DFT-PBE predicts that SnIn2GeO6 (R3) has a calculated energy band gap of 1.28 eV. GW (G0W0@PBE) predicts that ScInAlGaO6 (R3) has a calculated energy band gap of 4.74 eV. As measured, TaNO (C2/m) has a band gap of 2.03 eV (powder, optical). MS2 gives TaNO (C2/m, No. 12) a calculated energy band gap of 2.39 eV. RPBE gives zinc-blende FeN (F-43m, No. 216) a calculated energy band gap of 0.00 eV. HSE06@PBE gives the (11-20) ZnSiN2 surface (R3m, No. 160) (film thickness 9.3 Å) a calculated energy band gap of 2.47 eV. DFT-PBEsol predicts that the (11-20) GaAlNAs surface (P3m1, No. 156) (film thickness 7.0 Å) has a calculated energy band gap of 0.91 eV. DFT (r2SCAN) predicts that the (110) CaC2-I surface (I4/mmm, No. 139) (film thickness 10.8 Å) has a calculated energy band gap of 1.84 eV. hybrid DFT (HSE06) gives CsRbCl2 (P4/mmm, No. 123) a calculated energy band gap of 6.00 eV.